Simulation summary

LDA predicts that the (110) facet of Pd5Ni (P4/mmm) (slab thickness = 3.8 Å) has a theoretical bandgap energy of 0.00 eV.
HISS gives the (11-20) facet of BaCo2F6 (P-31m) (slab thickness = 10.6 Å) a theoretical bandgap energy of 6.23 eV.
LDA predicts that the (010) facet of SrN6 (Fddd) (slab thickness = 5.7 Å) has a theoretical bandgap energy of 3.90 eV.
HSE06 predicts that the (0001) facet of ScPt2Zn2Ga2 (R-3m) (slab thickness = 20.7 Å) has a theoretical bandgap energy of 0.00 eV.
HSE06 gives Ba2Mg4SbAsBi2 (Cm) a theoretical bandgap energy of 1.20 eV.
LDA predicts that Rh5Cu (P4/mmm) has a theoretical bandgap energy of 0.00 eV.
HSE06 predicts that the (010) surface of Ca4PdIn (C2/c) (13.8 Å film) has a theoretical bandgap energy of 0.00 eV.
HSE06 gives the (100) facet of SrAu3Si2 (C2/m) (slab thickness = 7.3 Å) a theoretical bandgap energy of 0.00 eV.
HSEsol gives the (100) facet of RuAl3 (P42/mnm) (slab thickness = 9.7 Å) a theoretical bandgap energy of 0.00 eV.
LDA gives LiRhSe2 (P-3m1) a theoretical bandgap energy of 0.41 eV.
r2SCAN gives the (100) facet of Ru3CoAl4 (I4/mmm) (slab thickness = 4.2 Å) a theoretical bandgap energy of 0.00 eV.
In the lab, Cu2ZnGeS2Se2 (alloy, I-4) shows a band gap of 1.69 eV (film, external quantum efficiency edge). HISS+SOC gives Cu2ZnGeS2Se2 (P1) a theoretical bandgap energy of 1.74 eV.